Calculations on NbCu (space group R-3m) with DFT-r2SCAN yield a mean atomic volume of 15.2 A^3/atom.

With HSE03, we obtain for ordered Ba0.5Sr0.5TiO3 (space group Fm-3m) (strained +3.38% in shear between [001] and [110]) a calculated direct gap E_g,dir of 2.806 eV. Experimentally, Ba0.5Sr0.5TiO3 (alloy, Pm-3m) has a smallest direct gap of 3.96 eV (film, optical transmittance).

Calculations on In3AlSb2As2 (space group R3m) with PET-MAD-S 1.6 (machine-learned potential) yield a lowest optical phonon frequency at Γ (imaginary shown as negative) of 31.43 cm-1.

Calculations on ZnCaO2 (space group R-3m) (under 12 GPa) with DFT (LDA) yield a calculated direct gap E_g,dir of 3.817 eV.

Calculations on AuAsSSe (space group R3m) (under 3 GPa) with DFT-PBEsol yield an electron band mass of 0.20 m_e.

With DFT-PBEsol, we obtain for PtCo3Fe4 (space group Im-3m) a mass density of 10.51 g/cc, a mean distance to the closest neighbouring atom of 2.481 Å, an a-axis length of 5.729 Å and an average Pt-site bond length (8 nearest neighbors) of 2.481 Å.

With PET-OMat-S+D3(BJ) (machine-learned potential), we obtain for ordered AlAs0.5Sb0.5 (space group R3m) (strained +4.5% in shear between [1-100] and [0001]) a lowest optical phonon frequency at Γ (imaginary shown as negative) of 53.59 cm-1.

Calculations on AlSc5N6 (space group P31m) with DFT-PBE (remark: without LO-TO splitting) yield a highest Γ-point phonon frequency of 647 cm-1.